trigonal InGaPAs (space group P3m1) / PET-OMAD-S (machine-learned potential) / formation energy: -0.2 eV per atom
trigonal CdBe$_{3}$S$_{3}$Se (space group P3m1) / GLLB-SC / mean electron effective mass: 0.45 electron masses
tetragonal niobium arsenide (space group I4$_{1}$md) / GGA-PBE / bulk modulus: 162 GPa [expt.: bulk modulus = 179.6 GPa (tetragonal, powder, 300 K, high-pressure XRD)]
tetragonal In$_{2}$PAs (space group P$\bar{4}$m2), (001) biaxial strain, ε = -1.2% / GFN1-xTB (tight binding) / lowest optical phonon at the zone centre (negative if imaginary): 29.66 cm⁻¹
TiBr2, sheet, +2.4% uniaxial strain along a shortest lattice vector / HSE06 / calculated band gap: 0.6 eV
tetragonal Si$_{2}$GeSn (space group P$\bar{4}$m2) / GGA-PBE / lattice constant a: 4.121 Å / lattice constant c: 5.849 Å / density: 4.137 g/cm³ / mean distance to the nearest neighbour: 2.497 Å / shortest distance from Sn to its first shell of neighbours: 2.590 Å / longest distance from Sn to its first shell of neighbours: 2.590 Å
orthorhombic Nb$_{2}$MoSi$_{6}$ (space group C222), (001) biaxial strain, ε = -2.25% / GGA-PBEsol / density of states within about 0.2 eV of the Fermi level: 0.383 states/eV per atom / energy relative to the unstrained cell: 19.95 meV/atom / mean in-plane stress, positive in tension: -10.26 GPa
CuSe3 (space group P4/mmm) / PBE+D3(BJ) / volume: 21 Å³ per atom
MoO3 (space group Cmcm), -2.4% biaxial strain in the (010) plane, other dimensions held / rev-vdW-DF2 / mean distance to the nearest neighbour: 1.787 Å / shortest distance from Mo to its first shell of neighbours: 1.680 Å / longest distance from Mo to its first shell of neighbours: 1.680 Å
hexagonal SbTaSe$_{4}$ (space group P$\bar{6}$m2) / LDA / density of states within about 0.2 eV of the Fermi level: 0.650 states/eV per atom
In2Al4Sb3As3 (space group Cm) / WC / mean electron effective mass: 0.05 electron masses
Zr3GeO8 (space group I-42m), +2.4% biaxial strain in the (001) plane / GGA-PBEsol / lattice constant a: 5.123 Å / lattice constant c: 10.27 Å / density: 5.844 g/cm³ / mean distance to the nearest neighbour: 1.968 Å / shortest distance from O to its first shell of neighbours: 1.800 Å / longest distance from O to its first shell of neighbours: 2.161 Å [expt.: unstrained Zr3GeO8 (I-42m): a = 5.005, c = 10.55 Å (neutron diffraction)]
MoSSe, two-dimensional crystal / GGA-PBE / mean in-plane Young's modulus of the sheet: 112.8 N/m
rhombohedral CdSnF$_{4}$ (space group R$\bar{3}$m) / LDA / calculated smallest direct gap: 3.139 eV
gallium antimonide / RPBE+D3 / volume: 30 Å³ per atom
zircon-type hafnium silicate / PW91 / formation energy: -3.3 eV per atom [expt.: formation enthalpy = -2050.6 kJ/mol (hafnon (zircon structure), 298 K, drop solution calorimetry)]
ZnSiN2 (space group R-3m) / PBE0@PBE / calculated smallest direct gap: 4.847 eV
monoclinic Mg$_{4}$ZrSnO$_{8}$ (space group P2/m) / MACE-MPA-0+D3(BJ) (machine-learned potential) / shear modulus (Hill average): 79.29 GPa / Young's modulus (Hill average): 200.6 GPa / Poisson's ratio (Hill average): 0.265 / longitudinal speed of sound in a polycrystal: 7.431 km/s / transverse speed of sound in a polycrystal: 4.202 km/s / elastic Debye temperature: 616.5 K
Ag2TaNbO6 (space group R3) / HSE06@PBE / calculated smallest direct gap: 3.993 eV
PbSiGe2 (space group P2), on the lattice of SnSiGe2 / GGA-PBEsol / density of states within about 0.2 eV of the Fermi level: 0.393 states/eV per atom / mean Fermi velocity: 10.29 10⁵ m/s
rhombohedral Sc$_{2}$InAlO$_{6}$ (space group R3) / SevenNet-0 (machine-learned potential) / volume: 11 Å³ per atom
cubic CdSc$_{2}$O$_{4}$ (space group Fd$\bar{3}$m) / GGA-PBE / mean electron effective mass: 0.37 electron masses
wurtzite cadmium telluride (space group P6$_{3}$mc), uniaxial [1$\bar{1}$00] strain of +1.5%, laterally clamped / GGA-PBE / lowest optical phonon at the zone centre (negative if imaginary): 27.74 cm⁻¹
Mg2B (space group P42/mnm) / PET-MAD-S 1.6 (machine-learned potential) / formation energy: 0.4 eV per atom
monoclinic Sn$_{4}$S$_{2}$TeSe (space group Pm), (001) biaxial strain, ε = -2.4% / optB88-vdW / mean electron effective mass: 0.30 electron masses
FeNiO2 (space group C2/m) / GGA-PBEsol / volume: 9 Å³ per atom
cubic Cd$_{4}$TeO$_{7}$ (space group F$\bar{4}$3m) / LDA / density: 6.144 g/cm³ / mean distance from the Cd site to its 4 nearest neighbours: 2.127 Å
orthorhombic PbAs$_{2}$S$_{4}$ (space group Pnma), [001] axis strained uniaxially by -1.5% / GGA-PBE / calculated smallest direct gap: 0.929 eV
trigonal MoSiC$_{2}$ (space group P3m1) / MACE-MPA-0 (machine-learned potential) / formation energy: 0.1 eV per atom
rhombohedral Ca$_{3}$Mg$_{3}$Gd$_{2}$ (space group R$\bar{3}$m), (0001) biaxial strain, ε = +2.4% / PET-OMat-S (machine-learned potential) / energy relative to the unstrained cell: 7.915 meV/atom / mean in-plane stress, positive in tension: 1.665 GPa
alpha-sodium disulfide (space group P$\bar{6}$2m), (0001) biaxial strain, ε = +1.6% / GGA-PBE / volume: 23 Å³ per atom [expt.: unstrained NaS (R-3m): volume = 26.23 Å³/atom (diffraction)]
monoclinic In$_{2}$Ga$_{2}$AsSb$_{3}$ (space group Cm), (001) biaxial strain, ε = +1.5% / PET-OMat-S+D3(BJ) (machine-learned potential) / volume: 31 Å³ per atom